Simulation summary

PBEsol run on NiZr₂ (space group I4/mcm, no. 140) finished: mean atomic volume = 18 Å³/atom; vs lab value: volume 18.32 Å³/atom (diffraction)
r2SCAN run on PtNa₂H₄ (space group I4/mmm, no. 139), +2% biaxial strain in the (001) plane finished: mean atomic volume = 13 Å³/atom; vs lab value: unstrained PtNa2H4 (I4/mmm): volume 13.49 Å³/atom (diffraction)